H2NiO2 (space group P-3m1, trigonal), isolated sheet, 1-layer / HSE03 / calculated energy band gap 2.74 eV [observed: H2NiO2 (P-3m1): optical gap 3.7 eV (approximate, p-type, discharged electrode material, optical absorption)]
Mo2S3Te, isolated sheet / LAK / calculated energy band gap 1.57 eV
CuPt-type InGaP2, (11-20) face, 4.0 Å slab / PBE0@PBE / calculated energy band gap 3.31 eV [observed: bulk Ga0.5In0.5P (CuPt-ordered, R3m): band gap 1.85 eV (298 K, ordered alloy, smallest gap observed)]
zincblende aluminum phosphide (space group F-43m, cubic) / revPBE / calculated energy band gap 1.72 eV [observed: band gap 2.45 eV (300 K, indirect)]
bismuth sulfide (space group R-3m, rhombohedral), isolated sheet, 1-layer / LDA+SOC / calculated energy band gap 0.72 eV [observed: bulk Bi2S3 (phase not stated): band gap 1.3 eV (direct, approximate)]
iridium / LDA (VWN) / calculated energy band gap 0.00 eV [observed: band gap 0 eV (a metal, no gap)]
aluminum tetraoxycarbide (space group Cmc21, orthorhombic) / HSE06@PBE / calculated energy band gap 5.09 eV
SnBiSbTe4 (space group R3m, rhombohedral), isolated sheet, 1-layer / optB88-vdW / calculated energy band gap 0.79 eV
Mn2FeGe (space group Ama2), (100) surface, 8.3 Å film / rVV10 / calculated energy band gap 0.00 eV
GaBAl2As2Sb2 (space group Cm, monoclinic) / PBE0@PBE / calculated energy band gap 1.47 eV
alpha-GaPO4 (space group P3121) / PBE0@PBE / calculated energy band gap 7.36 eV [observed: band gap 7.1 eV]
indium monosulfide (space group P63/mmc, hexagonal), isolated sheet, 4L / DFT-LDA / calculated energy band gap 0.86 eV [observed: bulk InS (orthorhombic, Pnnm): band gap 1.9 eV]
Si2AsP (space group Cm) / HSE06@PBE / calculated energy band gap 1.18 eV
LaCu2Sn2 (space group P4/nmm), (100) surface, 6.8 Å film / r2SCAN meta-GGA / calculated energy band gap 0.00 eV
chalcopyrite-type zinc tin antimonide / optB88-vdW / calculated energy band gap 0.00 eV [observed: band gap 0.4 eV]
full-Heusler VMn2Si, (110) face, 5.9 Å slab / DFT (PBE) (remark: doubtful) / calculated energy band gap 0.00 eV